Simulation summary

We ran r²SCAN on LaHfGa (space group P4/nmm, No. 129) and found that its ⟨μ_spin(La)⟩ including induced moments is 0.50 μ_B. We ran r²SCAN on Sc₅HfRu₆ (space group Immm, No. 71) and found that its computed bandgap energy is 0.00 eV. When MgHfZnGa (space group Pmmm, No. 47) is calculated with r²SCAN, the Hf quadrupolar coupling constant CQ (absolute value) is 577 MHz, the Hf NQR frequency ν_NQR (highest line) is 121 MHz, the principal EFG component Vzz at the Zn site is 5.21 ×10²¹ V/m², the EFG asymmetry parameter η at the Zn site is 0.60, the Zn quadrupolar coupling constant CQ (absolute value) is 15.4 MHz and the Zn NQR frequency ν_NQR (highest line) is 4.34 MHz. We ran r²SCAN shifted to the HSE06 gap on LiRhF₅ (space group C2/c, No. 15) and found that its principal index of refraction at λ = 589 nm with vibration direction 14° from c is 1.80, its index of refraction along b at a wavelength of 589 nm is 1.84 and its real part of the refractive index at 589 nm with the electric field 41° off the a axis is 1.87. When ZrNCl (zirconium nitride chloride) (space group R3̄m, No. 166) is calculated with r²SCAN+rVV10, the mean Bader charge on zirconium atoms is 2.38 e, the mean Bader charge on nitrogen atoms is -1.68 e and the mean Bader charge on chlorine atoms is -0.70 e. When C₁₆H₁₂N₂O₅Pb (space group C2/c, No. 15) is calculated with r²SCAN+rVV10, the hole density-of-states effective mass is 4.6 m_e, the effective density of states at the valence band edge at room temperature is 2.4e+20 cm⁻³ and the valence-band separation Ev1 − Ev2 is 0.01 eV. When Cu₃AsSeS₃ (space group Cm, No. 8) is calculated with r²SCAN, the principal EFG component Vzz at the As site is -2.11 ×10²¹ V/m², the EFG asymmetry parameter η at the As site is 0.29, the As quadrupolar coupling constant CQ (absolute value) is 15.9 MHz, the As NQR frequency ν_NQR (highest line) is 8.06 MHz, the principal EFG component Vzz at the Se site is 44.6 ×10²¹ V/m² and the EFG asymmetry parameter η at the Se site is 0.08. We ran r²SCAN on PuRuGaH₂ (space group Cmcm, No. 63) and found that its average QTAIM atomic volume of Pu is 19.1 Å3, its average QTAIM atomic volume of Ru is 17.4 Å3, its average QTAIM atomic volume of Ga is 15.8 Å3 and its average QTAIM atomic volume of H is 5.0 Å3. When Ti₃Pd₂Zn (space group P4mm, No. 99) is calculated with r²SCAN, the mean Bader charge on titanium atoms is 0.98 e, the mean Bader charge on palladium atoms is -1.24 e and the mean Bader charge on zinc atoms is -0.32 e. When U₂Rh₃Si₅ (space group Ibam, No. 72) is calculated with r²SCAN, the resistivity × MFP, worst axis is 47.2 ×10⁻¹⁶ Ω m². When ordered GeSe₀.₅S₁.₅ (space group Cm, No. 8) is calculated with r²SCAN+rVV10, the valence-band separation Ev1 − Ev2 is 0.35 eV. We ran r²SCAN on Ni₂RhCu (space group P4/mmm, No. 123) and found that its average QTAIM atomic volume of Ni is 10.8 Å3, its average QTAIM atomic volume of Rh is 14.0 Å3 and its average QTAIM atomic volume of Cu is 11.2 Å3. We ran r²SCAN on Ti7Ga2 (space group P-3m1) and found that its resistivity × MFP, worst axis is 24.4 ×10⁻¹⁶ Ω m² and its current spin polarisation P is -37 %. We ran r²SCAN on ScHf₃Si₄ (space group Pm, No. 6) and found that its shear modulus μ is 88.9 GPa, its E-modulus is 221 GPa, its lateral contraction ratio ν is 0.25, its mass density is 8.40 g/cc, its bulk modulus is 145 GPa and its universal anisotropy is 0.56. When LaBi2 (space group Cmmm) is calculated with r²SCAN+rVV10, the Re εr at 633 nm wavelength is 2.5 and the imaginary relative permittivity (2nk) at 633 nm is 22. When LaAu4Si2 (space group Cmmm) is calculated with r²SCAN, the absorptive part of the interband relative permittivity at 3 eV is 12 and the absorptive part of the interband relative permittivity at 5 eV is 6.6. We ran r²SCAN on Sr2Pd3AgZn4 (space group P-4m2) and found that its shear modulus μ is 18.2 GPa, its E-modulus is 50.6 GPa, its lateral contraction ratio ν is 0.39, its mass density is 7.13 g/cc, its bulk modulus is 74.6 GPa and its universal anisotropy is 1.6. We ran r²SCAN on MnPdAu₂ (space group P4/mmm, No. 123) and found that its density of states at the Fermi level is 0.28 per eV per atom. We ran r²SCAN on CePdZn (space group P6̄2m, No. 189) and found that its magnetic moment per atom is 0.00 μB/atom. When C₁₀H₁₄O₅ (space group P1̄, No. 2) is calculated with r²SCAN+rVV10, the E_form is -0.41 eV per atom. When LiHC2O2 (space group P-1) is calculated with r²SCAN, the average volume per atom is 9.7 Å^3/atom. As measured, it has a volume of 9.79 Å³/atom (120 K, diffraction). When YScAu (space group Pnma) is calculated with r²SCAN, the mean Bader charge on yttrium atoms is 1.57 e, the mean Bader charge on scandium atoms is 1.44 e and the mean Bader charge on gold atoms is -3.01 e. We ran r²SCAN on Ba₂MgGa₂P₄ (space group C2/m, No. 12) and found that its principal EFG component Vzz at the Ba site is -4.48 ×10²¹ V/m², its EFG asymmetry parameter η at the Ba site is 0.80, its Ba quadrupolar coupling constant CQ (absolute value) is 25.5 MHz, its Ba NQR frequency ν_NQR (highest line) is 14.1 MHz, its principal EFG component Vzz at the Mg site is 3.00 ×10²¹ V/m² and its EFG asymmetry parameter η at the Mg site is 0.03. We ran r²SCAN on WFe₂Pt (space group I4̄m2, No. 119) and found that its mean Bader charge on tungsten atoms is 0.73 e, its mean Bader charge on iron atoms is 0.26 e and its mean Bader charge on platinum atoms is -1.26 e.